First-principles data

crystal, symmetry, case, observed, theory, remark, result
Ag12 Ge1 O16 S2 Sn1, #119, -, -, PBEsol+D3(BJ), doubtful: it includes the strain energy of another functional's geometry, energy of mixing from Ag6GeSO8 and Ag6SnSO8 in the I41/amd structure 0.309 meV/atom
CdSiAs2, P-4m2, "neutral As vacancy, 32-atom cell", -, r²SCAN, -, mean outward shift of the defect site's first shell of neighbours -0.463 Å; largest shift of a host atom 2.007 Å
Ag4 Cu1 Zn5(110), #123, 8.4 Å thick film, -, vdW-DF3-opt2, doubtful, density of states within about 0.2 eV of the Fermi level 0.221 states/eV per atom
In2 Pt3, #194, "substitutional Ga on the In site (site 2 of 3), on 1 of 16 sublattice sites", -, HSE, -, substitution energy -0.14 eV
Au1 Pd3 Sb6 Sn2, #148, "substitutional Ag on the Pd site, on 1 of 6 sublattice sites", -, BLYP, -, density of states within about 0.4 eV of the Fermi level 0.458 states/eV per atom
CrB-type NbB, Cmcm, -, "a = 3.298, b = 8.724, c = 3.166 Å (diffraction, on the paper's own axes), density 7.6 g/cm³ (Bf, orthorhombic)", r²SCAN, -, lattice constant a 3.299 Å; lattice constant b 8.743 Å; lattice constant c 3.166 Å; density 7.543 g/cm³; mean distance to the nearest neighbour 2.147 Å; shortest distance between two atoms 1.884 Å
Ag4 Fe5 Ni1, #47, -, -, GGA-PBEsol, -, net magnetic moment 1.45 μB/atom
F7 I1 Pb4, #63, "neutral Pb vacancy (4-fold site), 24-atom cell, chemical potentials of the pure elements", -, SevenNet-l3i5 (machine-learned potential), -, formation energy 4.83 eV
Ti1 Zn6 Zr5, #65, "neutral Zr vacancy (site 3 of 3), 36-atom supercell", -, GGA-PBEsol, -, density of states within about 0.4 eV of the Fermi level 0.762 states/eV per atom
Cd1 O5 Zn4(100), #82, 7.3 Å thick film, -, r2SCAN+D4, -, calculated band gap 1.25 eV
perovskite SrFeO3, -, -, "ordered moment 2.7 μB (cubic perovskite, for Fe, spiral order, near-stoichiometric oxygen)", HISS, -, largest spin moment on one atom 3.756 μB
Al3 Au4 Ca2 In1, #115, "neutral Al vacancy (5-fold site), 30-atom supercell", -, r²SCAN, -, mean outward shift of the defect site's first shell of neighbours -0.155 Å; largest shift of a host atom 0.226 Å
Ba2Mg4Sn3Ge, P-4m2, "neutral Sn vacancy (5-fold site), 30-atom cell, from the pure elements", -, HSE, doubtful: it includes the strain energy of another functional's geometry, formation energy 1.78 eV
Pb4 S1 Se4 Sn1(010), #12, 6.4 Å thick film, -, HSE, -, work function 3.85 eV
C1 Nb1 Ru1 Zr1(11-20), #187, 7.8 Å thick film, -, GGA-PBEsol, -, surface energy 2.37 J/m2
Co1 Fe1 Sb2 Ti2(110), #122, 4.1 Å thick film, -, GGA-PBEsol, -, density of states within about 0.2 eV of the Fermi level 0.611 states/eV per atom; spin polarisation near the Fermi level -24.68 %; largest spin moment on one atom 0.747 μB
Mo3S5Te, -, sheet, -, GW (G0W0 from r2SCAN), -, calculated widest gap near the Fermi level 2.349 eV; calculated gap between filled and empty levels 2.349 eV
Sn4GeSi9, Cm, "neutral Sn vacancy (site 1 of 4), 42-atom cell", -, r²SCAN, -, mean outward shift of the defect site's first shell of neighbours -0.521 Å; largest shift of a host atom 0.554 Å
Co1 Ge8 Pd2, #2, -, -, GGA-PBEsol, -, volume 17.4 Å³/atom
Al6 Cu1 Ni1 Pt2, #156, -, -, r²SCAN, -, lattice constant a 4.156 Å; lattice constant c 10.08 Å; density 7.422 g/cm³; mean distance to the nearest neighbour 2.466 Å; shortest distance between two atoms 2.373 Å
Ag1 Al1 Hg2 Te4, #121, -, -, GGA-PBEsol, -, elastic constant C44 22.36 GPa; Poisson's ratio (Hill average) 0.345; longitudinal speed of sound in a polycrystal 3.144 km/s; transverse speed of sound in a polycrystal 1.530 km/s; elastic Debye temperature 160.9 K
Co7 Cu1, #225, "substitutional Zn on the Cu site, on 1 of 4 sublattice sites", -, GGA-PBEsol, -, density of states within about 0.4 eV of the Fermi level 1.206 states/eV per atom; spin polarisation near the Fermi level -65.64 %; net spin moment of the cell 44.4 μB; largest spin moment on one atom 1.648 μB
Cu1 Ni1, #62, -, -, GGA-PBEsol, -, density of states within about 0.4 eV of the Fermi level 1.300 states/eV per atom; spin polarisation near the Fermi level -14.96 %; largest spin moment on one atom 0.185 μB
Hf2 Ir3 Mg1(101), #123, 6.0 Å thick film, -, r²SCAN, -, calculated band gap 0.00 eV
Cu2CdGeTe4, I-42m, "Mo substituting for Cd, 1 in 5", -, r²SCAN, -, lattice constant a 6.148 Å; lattice constant c 12.08 Å; mean distance from the doped site to its 4 nearest neighbours 2.629 Å; change in volume per atom -0.336 %
Au1 Co1 Na2 O4(010), #38, 7.2 Å thick film, -, MACE-MPA-0 (machine-learned potential), not the ground state, surface energy 0.40 J/m2
F1 K1, #221, "substitutional S on the F site, on 1 of 16 sublattice sites", -, HLE17, -, net spin moment of the cell 1 μB; largest spin moment on one atom 0.558 μB
Ir8 Pd1(001), #139, 5.7 Å thick film, -, BEEF-vdW, doubtful: it includes the strain energy of another functional's geometry, surface energy 2.72 J/m2
KCdCl3, Imma, "Ga substituting for Cd, 1 in 6", -, PET-OMat-S (machine-learned potential), -, substitution energy 0.89 eV
Eu1 Mg2 Sb2, #164, "substitutional Y on the Eu site, on 1 of 6 sublattice sites", -, HSE, -, density of states within about 0.4 eV of the Fermi level 0.137 states/eV per atom; spin polarisation near the Fermi level 21.53 %; net spin moment of the cell 35.36 μB; largest spin moment on one atom 6.956 μB
A15 Nb3Al, -, -, -, MS-B86bl, -, density of states within about 0.4 eV of the Fermi level 1.231 states/eV per atom
Ni1 Pd5, #155, -, -, GGA-PBEsol, -, transverse speed of sound in a polycrystal 2.186 km/s; elastic Debye temperature 304.2 K